Crystal	Space group	System	measured	Theory	Remark	Result
C2Br6Zn	P21/c, no. 14	2 GPa	-	HSE06+D3	-	cell parameter a 5.771 Å; cell parameter along the b axis 9.022 Å; c 10.66 Å; mass density 3.995 g/cc; mean distance to the closest neighbouring atom 1.932 Å; mean distance between the Br site and its first-shell neighbors 1.935 Å
C22H4F8O2	P-1, no. 2	-	a = 4.894, b = 5.627, c = 14.684 Å (single crystal, 296 K, single-crystal X-ray diffraction, on the paper's own axes)	r2SCAN+D3(BJ)	-	cell parameter a 4.909 Å; c 14.54 Å; mass density 1.987 g/cc; mean distance to the closest neighbouring atom 1.277 Å; distance from hydrogen to the closest atom in its first coordination shell 1.080 Å; maximum first-shell H–neighbour separation r_max 1.084 Å
Ti5Al2CN2	R-3m, no. 166	-	-	MACE-MPA-0 (machine-learned potential)	-	formation energy -1.13 eV atom⁻¹
InCu2SnBi	C2/m, no. 12	-	-	r2SCAN+SOC	-	density of states N(E) averaged over approximately E_F ± 0.2 eV 0.355 states/eV per atom
Sr2BiNbO6	C2/m, no. 12	-	-	DD-RSH-CAM	-	computed minimum direct band gap 3.702 eV
Ru3CoAl4	I4/mmm, no. 139	+1.5% equibiaxial strain in (110)	-	DFT-LDA	-	average volume per atom 12.7 Å^3/atom
Ti4C2PSe	P-6m2, no. 187	-	-	PBEsol+DMFT	-	computed energy gap 0.00 eV
In2Ga5P6Sb	R3m, no. 160	+1.5% equibiaxial strain in (0001)	-	DFT (PBEsol)	-	average volume per atom 23.2 Å^3/atom
Ti2Pt3S3Se7	P3m1, no. 156	3 GPa	-	rev-vdW-DF2	-	density of states N(E) averaged over approximately E_F ± 0.4 eV 0.341 states/eV per atom
Mn4SiC2As	P-6m2	-	-	DFT (PBEsol)	not the ground state	formation energy -0.17 eV atom⁻¹
Pb2HfTiO6	P4/mmm	P4/mmm order with 67% unlike pairs	-	r2SCAN meta-GGA	-	average volume per atom 13.1 Å^3/atom
TaNb2W4Mo	R-3m, no. 166	-	-	GAM	-	average volume per atom 16.6 Å^3/atom